First-principles data

Within SevenNet-0 (machine-learned potential), AgCu2AuSn2 intermetallic in No. 107 is found to have a formation energy of -0.1 eV per atom. Within PBEsol, a gallium-for-zinc substitution (site 2 of 2) in magnesium cadmium zinc selenide MgCdZn2Se4 in No. 6 (12.5% Ga-doped) is found to have a lattice constant a of 7.151 Å, a lattice constant b of 4.128 Å, a lattice constant c of 7.172 Å, a mean distance from the doped site to its 4 nearest neighbours of 2.571 Å and a change in volume per atom of 1.404 %. The (11-20) surface plane of BaAu2 intermetallic in No. 191 (12.0 Å thick layer) was studied in PBEsol (remark: doubtful), where its density of states within about 0.2 eV of the Fermi level equals 0.270 states/eV per atom. Within PBEsol, Bi4P4TeS5 in P2/m is found to have a formation energy of 0.1 eV per atom. Within PBEsol, Mg3ZnSiGeO8 in No. 156 (remark: doubtful) is found to have a hole mass (harmonic mean over directions) of 1.557 m_e. Within LDA, the (001) surface plane of rhenium cobalt silicide ReCoSi2 in No. 4 (9.3 Å thick layer) (remark: doubtful: it includes the strain energy of another functional's geometry) is found to have a surface energy of 3.0 J/m². Within r²SCAN, an arsenic-for-nitrogen substitution (next to 1 Al, 1 Ga and 2 In) in indium gallium aluminum nitride InGa2Al3N6 in No. 6 (sublattice concentration 1/12) is found to have a computed widest gap near the Fermi level of 0.329 eV and a computed gap between filled and empty levels of 0.329 eV. Experimentally, SiO2 (amorphous) has an ionisation energy of 9.4 eV. The (001) surface plane of stishovite (SiO2) (5.4 Å thick layer) was studied in HSE06@PBE, where its ionization potential equals 9.4 eV. A neutral vacancy on the tellurium sublattice (site 1 of 3) in Sb4SeTe5 in No. 12 (30 atoms per supercell) was studied in PBE+D3(BJ), where its mean outward shift of the defect site's first shell of neighbours equals -0.162 Å and its largest shift of a host atom equals 0.259 Å. Within PBE, the (100) surface plane of NiPt intermetallic in No. 12 (4.4 Å thick layer) is found to have a density of states within about 0.2 eV of the Fermi level of 1.799 states/eV per atom, a spin polarisation near the Fermi level of -67.13 % and a largest spin moment on one atom of 0.915 μB. In the lab, GaAl2N3 (alloy, P63mc) shows a band gap of 4.87 eV (film, optical transmittance and reflectance). A neutral vacancy on the nitrogen sublattice (site 2 of 6) in gallium aluminum nitride GaAl2N3 in No. 8 (36 atoms per supercell) was studied in LDA (remark: doubtful: the moment doesn't fit the electron count, so bands are partly filled on this k-mesh), where its computed widest gap near the Fermi level equals 2.647 eV and its computed gap between filled and empty levels equals 0.000 eV. Within PBE, Si substituting for P in TlAlPAs in Pmm2 (1 in 8) is found to have a computed gap between filled and empty levels of 0.000 eV. The (001) surface plane of hafnium zirconium oxide HfZrO4 in No. 4 (10.6 Å thick layer) was studied in PBE, where its computed band gap equals 2.9 eV. Y2PN in No. 123 was studied in PET-OMat-S (machine-learned potential), where its bulk modulus equals 108 GPa. Within r²SCAN, the (10-10) surface plane of sodium lanthanum telluride NaLaTe2 in No. 166 (6.6 Å thick layer) is found to have a surface energy of 0.6 J/m². Within PBE, a gallium-for-cadmium substitution in Na2CdPb intermetallic in No. 216 (sublattice concentration 1/8) is found to have a density of states within about 0.4 eV of the Fermi level of 0.246 states/eV per atom. Within PET-OMat-S (machine-learned potential), the (001) surface of FeB-type TiSi in Pnma (9.9 Å film) is found to have a surface energy of 2.3 J/m². A slab cut parallel to the (11-20) plane of Ce2NAs (~8 Å thick, indexed on the ordered crystal's axes) was studied in PBEsol, where its lattice constant a equals 6.519 Å, its lattice constant b equals 6.807 Å, its mean distance to the nearest neighbour equals 2.448 Å and its height between the outermost atoms equals 6.216 Å. Within PET-OMAD-S (machine-learned potential), the (010) surface plane of platinum nickel silicide PtNiSi2 in No. 26 (17.6 Å thick layer) is found to have a surface energy of 2.2 J/m². Within AM05, an aluminum-for-magnesium substitution in Mg4SnSiO8 in No. 216 (sublattice concentration 1/8) (remark: doubtful: it includes the strain energy of another functional's geometry) is found to have a substitution energy of 0.9 eV. Experimentally, Sn4As3 (R-3m) has a = 4.09, c = 36.06 Å (laitakarite type). Within PBE, the tin arsenide Sn4As3 in No. 166 is found to have a lattice constant a of 4.149 Å and a lattice constant c of 36.80 Å. Within LDA, the (100) surface plane of indium gallium aluminum antimonide InGa2Al3Sb6 in No. 5 (20.0 Å thick layer) is found to have an electron affinity of 4.3 eV. The (111) surface of L12 TaCo3 in Pm-3m (4.1 Å film) was studied in r²SCAN, where its surface energy equals 3.0 J/m². Within PBEsol, Si substituting for In (next to 4 Sb) in In2AlAsSb2 in P3m1 (12.5% Si) is found to have a density of states within about 0.4 eV of the Fermi level of 0.149 states/eV per atom. A neutral silicon-on-germanium antisite (site 7 of 7) in Sn4Ge7Si in No. 156 (36 atoms per supercell) was studied in LDA, where its density of states within about 0.4 eV of the Fermi level equals 0.146 states/eV per atom. Within PBE+D2, the strontium copper nickel arsenide SrCuNiAs2 in No. 22 is found to have a density of states within about 0.4 eV of the Fermi level of 0.469 states/eV per atom. Within PBE+rVV10L, a nanosheet of WSeTe in No. 186 (layer count 3) (remark: doubtful) is found to have an electron affinity of 5.1 eV. Within r²SCAN, an arsenic-for-germanium substitution in thorium ruthenium germanide ThRu2Ge2 in No. 139 (sublattice concentration 1/10) is found to have a density of states within about 0.4 eV of the Fermi level of 0.424 states/eV per atom. CdZn3O4 in Amm2 was studied in PBEsol, where its formation energy equals -1.3 eV per atom. Within PBEsol, the (10-10) surface plane of hafnium titanium carbide HfTiC2 in No. 166 (3.6 Å thick layer) is found to have a surface energy of 3.1 J/m². Within PBE, a nitrogen-for-carbon substitution (site 2 of 5) in Ta2Si3C5 in No. 8 (sublattice concentration 1/15) is found to have a density of states within about 0.4 eV of the Fermi level of 0.244 states/eV per atom. A silver-for-germanium substitution in argutite (GeO2) (sublattice concentration 1/8) was studied in PBEsol (remark: doubtful), where its net spin moment of the cell equals 0.500 μB and its largest spin moment on one atom equals 0.180 μB.